DFT results

Within PBEsol, Nb$_{3}$TaN$_{4}$ in P-6m2 (+0.5% (10-10) biaxial strain) is found to have a DOS near E$_{F}$ (about ±0.2 eV) of 0.194 states/eV per atom, a strain energy per atom of 1.108 meV atom⁻¹ and a mean in-plane normal stress in the tension-positive convention of 3.440 GPa. Ga$_{3}$PAs$_{2}$ in Cm (uniaxial [010] strain of -2%) was studied in GFN1-xTB (tight binding), where its volume per atom equals 23.2 Å³/atom. Within PBE, RhMo in R-3m (+2% (0001) biaxial strain) is found to have a DOS near E$_{F}$ (about ±0.2 eV) of 0.977 states/eV per atom, an average Fermi velocity of 5.586 10⁵ m/s, a strain energy per atom of 19.31 meV atom⁻¹ and a mean in-plane normal stress in the tension-positive convention of 10.03 GPa. Within PET-OMat-S (machine-learned potential), Pd3NiGe4 in Pm (at 10 GPa) is found to have a volume per atom of 14.9 Å³/atom. Within MACE-MPA-0 (machine-learned potential), rock-salt AgCl in Fm-3m (+2.4% biaxial strain in the (111) plane, other dimensions held) is found to have a lowest optical phonon frequency at Γ (imaginary shown as negative) of 60.92 1/cm. Within GW (G0W0 from PBE), Pb2SSe in R-3m is found to have a calculated band-gap energy of 0.82 eV. Experiment gives PbS0.5Se0.5 (alloy, Fm-3m) a band gap of 0.33 eV (300 K). Within PET-OMat-S (machine-learned potential), Ni$_{3}$PdFe$_{2}$Mn$_{2}$ in P4mm (uniaxial [001] strain of -0.75%) is found to have a strain energy per atom of 0.165 meV atom⁻¹ and a longitudinal stress in uniaxial tension (+) or compression (−) of -0.592 GPa. V$_{2}$LiO$_{4}$ in Fd-3m (uniaxial [001] strain of -4.5%) was studied in CHGNet 0.3.0 (machine-learned potential), where its volume per atom equals 10.7 Å³/atom. Measurements on unstrained V2LiO4 (Fd-3m) find a volume of 10.00 Å³/atom (295 K, diffraction).